DFT results

- AlNb₂N (P6₃/mmc, hexagonal): r2SCAN-L near-Fermi-level density of states (DOS, window half-width ≈ 0.2 eV) 0.282 states/eV per atom
- Zn₂Hg₂STe₃ (Pm, monoclinic), pressure: 2 GPa: HSE06 theoretical minimum vertical band gap 0.382 eV
- LuTaO4 (P2/c): HSE06 theoretical electronic band gap 6.06 eV
- TlInCl2F4 (C2/m): PBEsol formation energy per atom -1.71 eV per atom
- IrNaTe₂ (P6₃/mmc, hexagonal): HSE06 unit-cell parameter a 4.024 Å, lattice constant c 14.82 Å, mass per unit volume 7.520 g/cc, mean NN distance 2.836 Å, min. Na–1NN distance 3.329 Å, maximum first-shell Na–neighbour separation r_max 3.329 Å
- La2Ag3In (Cm): SG4 theoretical electronic band gap 0.00 eV
- Bi₂Cd₄O (I4/mmm, tetragonal): r2SCAN+rVV10 average volume per atom 23.3 Å³/atom
- SnPtNb₆ (Pm3̄, cubic): r2SCAN+SOC theoretical electronic band gap 0.00 eV
- 2-manganese tetraphosphide, biaxial ε_∥ = -1%, (010) plane: LDA average volume per atom 13.7 Å³/atom [experiment: unstrained MnP4 (P-1): volume = 14.61 Å³/atom (diffraction)]
- 2H-WTe2 (P63/mmc): r2SCAN+rVV10 average volume per atom 25.8 Å³/atom
- ZnCdMg₂Se₃S (Cm, monoclinic): PBEsol+D3(BJ) (remark: doubtful: it includes the strain energy of another functional's geometry) mixing enthalpy with respect to Cm Mg₂CdZnSe₄ and Cm Mg₂CdZnS₄ -7.934 meV/atom
- Sr2Ir3Rh (R-3m): LDA near-Fermi-level density of states (DOS, window half-width ≈ 0.2 eV) 1.017 states/eV per atom